PBEsol gives ZnLa<sub>2</sub> (Cmcm, No. 63) (on the lattice of MgLa2) a frequency of the lowest Γ-point optical mode (negative values denote imaginary frequencies) of 25.09 1/cm. AM05 predicts that CuAl2-type Ta<sub>2</sub>Ni (I4/mcm, No. 140) has a frequency of the lowest Γ-point optical mode (negative values denote imaginary frequencies) of 91.27 1/cm. PBEsol predicts that HfCo<sub>5</sub> (Cmmm, No. 65) has a magnetization M of 0.90 μB per atom. HSE06 predicts that BiAlO<sub>3</sub> (Amm2, No. 38) has a calculated density of 8.444 g/cc, a mean nearest-neighbor separation of 1.921 angstrom, an a-axis lattice constant of 3.704 angstrom, a unit cell dimension b of 5.412 angstrom, a lattice parameter c of 5.572 angstrom and a ⟨d<sub>NN</sub>⟩ (Al site, 5-fold coordination) of 1.897 angstrom. When BiAlO3 (perovskite, R3c) is measured, the density is 8.201 g/cm³ (from unit-cell volume). PET-OMat-S (machine-learned potential) predicts that TiNi<sub>5</sub>P (P4/mmm, No. 123) has a bulk modulus B of 186 GPa. SCAN predicts that WMoPtNi (Pmmm) has an enthalpy of formation of -0.17 eV/atom. r²SCAN gives RbScC<sub>2</sub>O<sub>6</sub> (R-3, No. 148) (remark: without LO-TO splitting) a top zone-centre optical mode of 1423 1/cm. PBEsol predicts that cubic hafnium(IV) nitride (-3% uniaxial strain along [110]) has a volume of 10.4 Å^3/atom. When unstrained Hf3N4 (I-43d) is measured, the volume is 10.75 Å³/atom (diffraction). EAM (force field) predicts that FeNiPd<sub>7</sub> (Fmm2, No. 42) has an arithmetic mean of the Voigt and Reuss shear moduli of 53.36 GPa, an E<sub>Hill</sub> of 146.3 GPa, a highest zone-center phonon frequency of the computed cell of 215.0 1/cm, an energy of mixing ΔE<sub>mix</sub> (reference states: Fe<sub>2</sub>Pd<sub>7</sub> and Ni<sub>2</sub>Pd<sub>7</sub>, both in space group Fmmm) of -1.402 meV/atom, a Poisson's ratio (Voigt–Reuss–Hill average) of 0.371 and a longitudinal sound speed in the polycrystalline material of 4.812 km s⁻¹. HSE06 predicts that Pb<sub>4</sub>CGe<sub>3</sub> (P3m1, No. 156) has a frequency of the lowest Γ-point optical mode (negative values denote imaginary frequencies) of 14.75 1/cm. r²SCAN+rVV10 predicts that RuCoAl (Cmcm) (-1.6% biaxial strain in the (001) plane) has a calculated energy gap of 0.00 eV. r²SCANh predicts that ScSbNi<sub>2</sub>O<sub>6</sub> (R3, No. 146) (-1.5% biaxial strain in the (11-20) plane) (remark: not the ground state) has a calculated energy gap of 3.90 eV.